[GGA-PBEsol] antiperovskite Sc3InN [Pm-3m]: bulk modulus = 115 GPa
[PET-OMAD-S (machine-learned potential)] ScAlRh2 [P4/mmm]: bulk modulus = 167 GPa
[GGA-PBEsol] InSb: bulk modulus = 43 GPa; vs expt.: bulk modulus = 46.6 GPa (300 K, from measured elastic constants)
[r²SCAN] Mo2AsN [P-6m2]: bulk modulus = 256 GPa
[GGA-PBEsol] NbRu2Al [Fm-3m, No. 225], 6 GPa: bulk modulus = 277 GPa
[optB88-vdW] Ag2BrCl [P4/mmm, No. 123]: bulk modulus = 44 GPa
[MACE-MPA-0 (machine-learned potential)] WRu2Al [Fm-3m]: bulk modulus = 300 GPa
[GGA-PBEsol] MgO: bulk modulus = 161 GPa; vs expt.: bulk modulus = 164 GPa
[MACE-MPA-0 (machine-learned potential)] RbO3I [R3m, No. 160]: bulk modulus = 18 GPa
[PET-OMAD-S (machine-learned potential)] cubic KTaO3: bulk modulus = 193 GPa; vs expt.: bulk modulus = 230 GPa
[GGA-PBEsol] TiTaC2 [P4/mmm, No. 123]: bulk modulus = 309 GPa
[GGA-PBEsol] cubic LiI: bulk modulus = 23 GPa; vs expt.: bulk modulus = 19.2 GPa (rocksalt, 298 K, room-temperature data)
[DFT-LDA] NbRh [P4/mmm, No. 123]: bulk modulus = 257 GPa
[GGA-PBEsol] SrGaGeH [P3m1, No. 156], +3% (0001) biaxial strain: bulk modulus = 41 GPa
[DFT-LDA] NbCu2Al [Fm-3m]: bulk modulus = 179 GPa
[SevenNet-l3i5 (machine-learned potential)] Ti2RuAl [P4/mmm, No. 123]: bulk modulus = 156 GPa